Q: What does SevenNet-l3i5+D3(BJ) (machine-learned potential) give for BrCa2CdI5 in Cm?
A: The bulk modulus is 14 GPa.

Q: What does DFT (PBEsol) give for In3S2Te2 in C2/m?
A: The volume is 25.8 Å³/atom.

Task: estimate the vdW-DF2 result for Cs2NaCaF6 in Fm-3m (at 6 GPa).
Answer: density of states within about 0.2 eV of the Fermi level 1.981 states/eV per atom

Q: What does r2SCAN+SOC give for AuNi4Sc in F-43m (uniaxially strained by +1.2% along [111])?
A: The density of states within about 0.2 eV of the Fermi level is 0.950 states/eV per atom, the energy relative to the unstrained cell is 1.309 meV/atom and the uniaxial stress, positive in tension is 2.810 GPa.

Task: estimate the MACE-MPA-0 (machine-learned potential) result for CaVNiAs2 in I-4m2 (on the lattice of SrVNiAs2) (remark: without LO-TO splitting).
Answer: top optical phonon 222 cm-1

Q: What does BEEF-vdW give for Cu5NiPt2 in I4/mmm ((100) biaxial strain, ε = +2%)?
A: The calculated band gap is 0.00 eV.

Task: estimate the DFT (PBEsol) result for Al2MoZn in I-4m2.
Answer: volume 14.4 Å³/atom

Task: estimate the GAM result for Cu4InRe in F-43m.
Answer: energy of formation 0.34 eV/atom

Task: estimate the r2SCAN meta-GGA result for Ba5Se4SrTe2 in C2/m (remark: without LO-TO splitting).
Answer: top optical phonon 152 cm-1

Task: estimate the DFT-LDA result for HfSTe in P63mc.
Answer: volume 24.5 Å³/atom

Q: What does DFT (PBEsol) give for YRhAu2 in I4/mmm?
A: The energy of formation is -0.66 eV/atom.

Q: What does r2SCAN meta-GGA give for CdPb3STe3 in Amm2?
A: The lowest optical phonon at the zone centre (negative if imaginary) is 30.89 cm⁻¹.

Q: What does DFT (PBEsol) give for Cu2ZnI2Cl2 in Cmm2?
A: The calculated band gap is 1.48 eV.

Task: estimate the DFT (PBEsol) result for RhGaS in Pmn21 (+1% uniaxial strain along [010]) (remark: without LO-TO splitting).
Answer: top optical phonon 406 cm-1

Q: What does AFQMC give for ordered In0.25Al0.75P in Pmm2?
A: The cohesive energy is 4.086 eV/atom.

Task: estimate the r2SCAN meta-GGA result for AlAu2LiZn in P3m1 (same cell size and shape as MgAu2ZnAl).
Answer: resistivity from phonons at 300 K (in the basal plane) 16.00 μΩ cm, resistivity from phonons at 300 K (along c) 10.70 μΩ cm, electron-phonon coupling constant λ 0.622 and electrons' mean free path at 300 K 8.150 nm

Task: estimate the HLE17 result for PbSi6Sn in P-42m.
Answer: hole mass (harmonic mean over directions) 0.128 m_e

Q: What does HSE06 hybrid DFT give for Al4CuPtTi2 in Amm2?
A: The density of states within about 0.2 eV of the Fermi level is 0.464 states/eV per atom.

Q: What does MACE-MPA-0 (machine-learned potential) give for AgCdLiS4Si in I-4 (remark: without LO-TO splitting)?
A: The top optical phonon is 471 cm-1.

Q: What does r2SCAN+D4 give for α-lithium oxide?
A: The volume is 7.9 Å³/atom.
In experiments on Li2O (Fm-3m), the volume is 8.19 Å³/atom (diffraction).

Q: What does DFT-LDA give for Ni5Pt in P-6m2 ((0001) biaxial strain, ε = -1.5%)?
A: The density of states within about 0.2 eV of the Fermi level is 1.974 states/eV per atom, the spin polarisation near the Fermi level is -79.15 %, the largest spin moment on one atom is 0.623 μB, the energy relative to the unstrained cell is 6.993 meV/atom and the mean in-plane stress, positive in tension is -6.810 GPa.

Q: What does OFR2 give for Co6Zn3Si2Ge in Cmmm (+2% biaxial strain in the (001) plane)?
A: The calculated band gap is 0.00 eV.

Task: estimate the r2SCAN+rVV10 result for ordered Hf0.2Zr0.8S2 in C2/m (remark: without LO-TO splitting).
Answer: top optical phonon 338 cm-1

Q: What does MGGAC give for bismuth disulfide in C2/m?
A: The calculated smallest direct gap is 1.857 eV.

Q: What does CHGNet 0.3.0 (machine-learned potential) give for GaNi2 in I4/mcm (under an applied pressure of 8 GPa)?
A: The volume is 12.0 Å³/atom.

Q: What does r2SCAN meta-GGA give for ordered HfSi1.5Ge0.5C2 in R3m (under an applied pressure of 6 GPa)?
A: The density of states within about 0.2 eV of the Fermi level is 0.279 states/eV per atom.

Task: estimate the PET-OMAD-S (machine-learned potential) result for Ba3S2Se in P-3m1.
Answer: shear modulus (Hill average) 22.58 GPa, Young's modulus (Hill average) 57.51 GPa, elastic constant C11 71.04 GPa, elastic constant C12 24.17 GPa, elastic constant C13 32.14 GPa and elastic constant C33 61.78 GPa

Task: estimate the r2SCAN+SOC result for Pd4W in I4/m.
Answer: density of states within about 0.2 eV of the Fermi level 0.696 states/eV per atom

Task: estimate the r2SCAN meta-GGA result for CGe7 in Cm.
Answer: density 5.455 g/cm³, mean distance to the nearest neighbour 2.229 Å, lattice constant a 12.64 Å, lattice constant b 3.822 Å, lattice constant c 6.655 Å and β of the conventional cell 99.94 °

Q: What does PBEsol0+SOC give for ordered Sr0.75Ca0.25Se in Cmmm?
A: The highest zone-centre vibration of the computed cell is 205.2 cm⁻¹.

Q: What does PET-OMat-S (machine-learned potential) give for ordered Mg0.5Zn0.5Hf0.25Zr1.75 in I4mm?
A: The energy of formation is -0.09 eV/atom.

Task: estimate the PET-OMat-S (machine-learned potential) result for MoNi2Zn in P4/mmm.
Answer: shear modulus (Hill average) 83.53 GPa, Young's modulus (Hill average) 217.9 GPa, elastic constant C11 324.4 GPa, elastic constant C12 101.0 GPa, elastic constant C13 148.7 GPa and elastic constant C33 232.9 GPa